{"compound": "Mg4Ga2O7", "space_group": "P63/mmc", "system": "at 8 GPa", "method": "PBE0@PBE", "computed energy band gap [eV]": 5.17}
{"compound": "CdHgSSe", "space_group": "P3m1, #156", "method": "HSE06", "computed energy band gap [eV]": 0.72}
{"compound": "ordered SnS1.25Se0.75", "space_group": "Cm, #8", "system": "(001)-plane biaxial strain: -1.6%", "method": "PBEsol", "computed energy band gap [eV]": 0.34, "expt.": "unstrained SnS1.25Se0.75 (alloy, P-3m1): optical gap = 1.71 eV (300 K, piezoreflectance)"}
{"compound": "MgCdH3F", "space_group": "Amm2, #38", "method": "HSE06+D3(BJ)", "computed energy band gap [eV]": 2.96}
{"compound": "TiGeO4", "space_group": "Cmmm", "method": "LDA", "computed energy band gap [eV]": 1.08}
{"compound": "Ti3Hg", "space_group": "Pm-3n, #223", "system": "using the Ti3Ir cell parameters", "method": "PBE", "computed energy band gap [eV]": 0.00}
{"compound": "W2MoReS8", "space_group": "P3m1, #156", "system": "+4.5% shear deformation between [1-100] and [0001]", "method": "GFN1-xTB (tight binding)", "remark": "doubtful: it relaxed to a cell whose proportions differ from the given one's by over 8%", "computed energy band gap [eV]": 0.00}
{"compound": "HfSi2O6", "space_group": "C2, #5", "system": "+1.6% biaxial (001) strain at constant perpendicular cell length", "method": "HSE06@PBE", "computed energy band gap [eV]": 6.66}
{"compound": "cubic perovskite caesium cadmium fluoride", "space_group": "Pm-3m, #221", "system": "+1.2% shear deformation between [001] and [110]", "method": "LDA", "computed energy band gap [eV]": 2.96}
{"compound": "cesium triiodogermanate (CsGeI3)", "space_group": "R3m, #160", "method": "GW (G0W0@PBE)", "computed energy band gap [eV]": 0.80, "expt.": "band gap = 1.6 eV"}
{"compound": "SnZnTe2", "system": "sheet", "method": "PBEsol", "computed energy band gap [eV]": 0.94}
{"compound": "ordered Mg0.5Zn0.5S", "space_group": "Cm, #8", "system": "(001)-plane biaxial strain: +2.4%", "method": "r²SCAN", "computed energy band gap [eV]": 3.15}
{"compound": "InGa2AlO6", "space_group": "R3", "method": "PBE", "computed energy band gap [eV]": 2.70}
{"compound": "ordered GaP0.5Sb0.5", "space_group": "P-4m2, #115", "method": "PBEsol", "remark": "doubtful: the gap is so narrow that the bands may be crossed or inverted", "computed energy band gap [eV]": 0.09}
{"compound": "Ga2B2N3P", "space_group": "Cm, #8", "method": "HSE06@PBE", "computed energy band gap [eV]": 2.01}
{"compound": "Li2SnCSiO7", "space_group": "P2_1/m, #11", "method": "HSE06@PBE", "computed energy band gap [eV]": 5.26}